La2InGa (Fm-3m) was studied in LDA, where its density of states within about 0.2 eV of the Fermi level equals 0.657 states/eV per atom and its mean Fermi velocity equals 3.267 10⁵ m/s.
Within r2SCAN, tetragonal Sc3NiAu2 (P4/mmm) (on the lattice of Sc3NiZn2) is found to have a density of states within about 0.2 eV of the Fermi level of 0.658 states/eV per atom, a Drude plasma energy (mean over directions) of 5.647 eV, a Drude plasma energy (in the basal plane) of 6.118 eV, a Drude plasma energy (along c) of 4.561 eV, a resistivity times mean free path, ρλ (mean over directions) of 9.499 10⁻¹⁶ Ω m² and a resistivity times mean free path, ρλ (in the basal plane) of 8.595 10⁻¹⁶ Ω m².
Within r²SCAN+rVV10, trigonal W3Se4Te2 (P-3m1) is found to have a density of states within about 0.2 eV of the Fermi level of 0.281 states/eV per atom.
Within r2SCAN, hexagonal ScCuIn (P6_3/mmc) is found to have a density of states within about 0.2 eV of the Fermi level of 0.694 states/eV per atom.
Within SCAN, rhombohedral Nb2GaC (niobium gallium carbide) (R-3m) is found to have a density of states within about 0.2 eV of the Fermi level of 0.428 states/eV per atom, a mean Fermi velocity of 5.097 10⁵ m/s and an energy relative to the R3m structure of 94.92 meV/atom.
Within PBEsol, Co2FeSi (Fm-3m) (+2.25% biaxial strain in the (001) plane, other dimensions held) is found to have a density of states within about 0.2 eV of the Fermi level of 1.109 states/eV per atom, a mean Fermi velocity of 2.223 10⁵ m/s, a spin polarisation near the Fermi level of -66.48 %, a largest spin moment on one atom of 2.798 μB, an energy relative to the unstrained cell of 15.90 meV/atom and a mean in-plane stress, positive in tension of 10.03 GPa. Measurements on unstrained Co2FeSi (L2_1 full Heusler, Fm-3m) find an ordered moment of 2.6 μB (for Fe, 300 K, XMCD at L2).
bcc niobium metal (+1.5% uniaxial strain along [001], other dimensions held) was studied in r2SCAN, where its density of states within about 0.2 eV of the Fermi level equals 1.499 states/eV per atom, its mean Fermi velocity equals 5.669 10⁵ m/s, its Drude plasma energy (mean over directions) equals 9.130 eV, its Drude plasma energy (in the basal plane) equals 9.167 eV, its Drude plasma energy (along c) equals 9.057 eV and its resistivity times mean free path, ρλ (mean over directions) equals 4.016 10⁻¹⁶ Ω m². Experimentally, unstrained Nb (Im-3m) has a plasma energy of 7.21 eV (from infrared Drude fit, optical) and a product of resistivity and mean free path of 3.72 10⁻¹⁶ Ω m² (the material constant of Mayadas et al.).
Within PBEsol+SOC, hexagonal Fe3PbGe2 (P-6m2) is found to have a density of states within about 0.2 eV of the Fermi level of 0.936 states/eV per atom, a largest spin moment on one atom of 2.091 μB and a largest orbital moment on one atom, in size of 0.059 μB.
monoclinic Ti2SSeTe2 (Pm) was studied in optB88-vdW, where its density of states within about 0.2 eV of the Fermi level equals 0.405 states/eV per atom.
Within r2SCAN, Hf3NbCN2 (I4mm) is found to have a density of states within about 0.2 eV of the Fermi level of 0.363 states/eV per atom.
Within WC, Pt7Ni (Fm-3m) (+1% biaxial strain in the (001) plane) is found to have a density of states within about 0.2 eV of the Fermi level of 1.728 states/eV per atom, a spin polarisation near the Fermi level of -26.74 % and a largest spin moment on one atom of 0.949 μB.